At the r2SCAN level, RbKCl2 [R-3m] shows a lowest optical phonon at the zone centre (negative if imaginary) of 83.62 cm⁻¹.
At the r2SCAN level, GaMn2AgTe4 [No. 121] (constrained to the AgMn2InTe4 lattice) shows a lowest optical phonon at the zone centre (negative if imaginary) of 42.16 cm⁻¹.
At the PBEsol level, Pt6YB2 [No. 191] (constrained to the CaPt6B2 lattice) shows a density of states within about 0.2 eV of the Fermi level of 0.290 states/eV per atom.
At the SCAN level, AlIn3As3Sb [No. 25] (remark: doubtful: the gap is so narrow that the bands may be inverted) shows a hole mass (harmonic mean over directions) of 0.053 m_e.
At the vdW-DF2 level, CdScLaMg [No. 216] (remark: doubtful: it includes the strain energy of another functional's geometry) shows an energy of formation of -0.16 eV per atom.
At the MACE-MPA-0 (machine-learned potential) level, Zr4N2TeSe [No. 187] shows a lowest optical phonon at the zone centre (negative if imaginary) of 77.12 cm⁻¹.
At the r2SCAN level, Ru2CuAl [I4/mmm] (on the lattice of Pt2CuAl) shows a density of states within about 0.2 eV of the Fermi level of 1.446 states/eV per atom, a mean Fermi velocity of 3.077 10⁵ m/s, a Drude plasma energy (mean over directions) of 5.841 eV, a Drude plasma energy (in the basal plane) of 6.038 eV, a Drude plasma energy (along c) of 5.427 eV and a resistivity times mean free path, ρλ (mean over directions) of 5.669 10⁻¹⁶ Ω m².
At the HSE06 level, PdSc3C [No. 140] (remark: doubtful: it includes the strain energy of another functional's geometry) shows an energy of formation of -0.75 eV per atom.
At the PBEsol level, Ga3Ti4 [No. 191] shows a density of states within about 0.2 eV of the Fermi level of 0.427 states/eV per atom, a shear modulus (Hill average) of 103.0 GPa, a Young's modulus (Hill average) of 244.7 GPa, an elastic constant C11 of 274.3 GPa, an elastic constant C12 of 54.24 GPa and an elastic constant C13 of 66.31 GPa.
Experimentally, CsNO3 (P31) has a density of 3685 kg/m³ (298 K). At the PBEsol level, cesium nitrate [No. 160] shows a density of 3.156 g/cm³, a mean distance to the nearest neighbour of 1.629 Å, a lattice constant a of 5.827 Å and a mean distance from the Cs site to its 9 nearest neighbours of 3.155 Å.
According to r2SCAN, hcp scandium has a resistivity times mean free path, ρλ (along c) of 5.097 10⁻¹⁶ Ω m².
At the AM05 level, Bi2AuGa [No. 160] shows a density of states within about 0.2 eV of the Fermi level of 0.544 states/eV per atom and a mean Fermi velocity of 5.836 10⁵ m/s.
At the r2SCAN level, Pt2RbSe3 [No. 166] (constrained to the CsPt2Se3 lattice) shows a calculated band gap of 1.30 eV.
In the lab, CoSi (P213) shows a highest zone-centre phonon of 420 cm⁻¹ (single crystal, infrared reflectivity). According to PBEsol, CoSi [Pnma] (remark: without LO-TO splitting) has a top optical phonon of 465 cm⁻¹.
At the PBEsol level, Cu2TeS [Cmc21] shows a volume of 19.7 Å³ per atom.
At the PET-OMAD-S (machine-learned potential) level, Al4PtPd [No. 123] shows a shear modulus (Hill average) of 45.53 GPa, a Young's modulus (Hill average) of 122.0 GPa, a highest zone-centre vibration of the computed cell of 330.9 cm⁻¹, an energy of mixing from PdAl2 and PtAl2 in the Fm-3m structure of 2.095 meV/atom, a Poisson's ratio (Hill average) of 0.340 and a longitudinal speed of sound in a polycrystal of 5.316 km/s.
At the r2SCAN level, Rb2HfBr4I2 [C2/m] (on the lattice of Rb2TiBr4I2) shows a lowest optical phonon at the zone centre (negative if imaginary) of 14.75 cm⁻¹.
At the r2SCAN level, PbMgLi2Se3S [No. 1] shows a static permittivity of 8.9.
According to HSE06+D3, AsCl2Br [P1] (at 4 GPa) has a calculated smallest direct gap of 2.662 eV.
At the PET-OMat-S+D3(BJ) (machine-learned potential) level, scandium oxysulfide [No. 164] (remark: without LO-TO splitting) shows a top optical phonon of 499 cm⁻¹.
According to r²SCAN+D4+SOC, Ga5SbAs4 [No. 119] has a hole mass (harmonic mean over directions) of 0.087 m_e.
According to SCAN+rVV10, Mo2W2S7Se [No. 156] (biaxially strained by +1.5% in the (0001) plane) has a volume of 18.8 Å³ per atom.
At the rVV10 level, VMoTe4 [No. 187] shows an energy of formation of -0.20 eV per atom.
In experiments on unstrained MgCaC2O6 (dolomite, R-3), the thermal conductivity is 5.51 W/(m K) (293 K), the thermal conductivity is 4.7 W/(m K) (single crystal, in the basal plane, 298 K) and the thermal conductivity is 4.3 W/(m K) (single crystal, along c, 298 K). According to PET-OMAD-S (machine-learned potential), dolomite MgCaC2O6 [No. 148] (+1% strain applied along the [0001] axis) has a mean lattice thermal conductivity at 300 K of 5.798 W/(m K), a lattice thermal conductivity across the c axis at 300 K of 6.000 W/(m K), a lattice thermal conductivity along the c axis at 300 K of 5.395 W/(m K) and a mean lattice thermal conductivity at 300 K with a single isotope of each element of 5.829 W/(m K).
At the r2SCAN level, Be2Hg2CdO5 [No. 160] shows a density of 8.390 g/cm³, a mean distance to the nearest neighbour of 1.835 Å, a lattice constant a of 3.109 Å, a lattice constant c of 43.37 Å and a mean distance from the Be site to its 4 nearest neighbours of 1.786 Å.
According to PET-OMat-S (machine-learned potential), AlGaIn2P4 [No. 8] (biaxially strained by -1.2% in the (100) plane) has a volume of 23.1 Å³ per atom.
According to SevenNet-0+D3(BJ) (machine-learned potential), SiSSe [No. 12] (remark: without LO-TO splitting) has a top optical phonon of 554 cm⁻¹.
At the PBEsol level, Ru2ZrSi [No. 225] shows a lowest optical phonon at the zone centre (negative if imaginary) of 219.1 cm⁻¹, a mean lattice thermal conductivity at 300 K of 15.09 W/(m K) and a mean lattice thermal conductivity at 300 K with a single isotope of each element of 16.88 W/(m K).
According to PBEsol, SrRbSbCl6 [No. 149] has an energy of formation of -1.72 eV per atom.
As measured, HfSe3 (P21/m) has an optical gap of 1.02 eV (ZrSe3 type, diffuse reflectance spectroscopy). According to HSE06+D3(BJ), hafnium triselenide [No. 11] has a calculated band gap of 0.60 eV.
At the PBEsol level, Fr2NaGaCl5F [I4mm] shows a transverse speed of sound in a polycrystal of 1.592 km/s and an elastic Debye temperature of 177.9 K.
According to LDA, MgAgAl4 [C2/m] (+0.8% biaxial strain in the (001) plane) has a density of states within about 0.2 eV of the Fermi level of 0.372 states/eV per atom.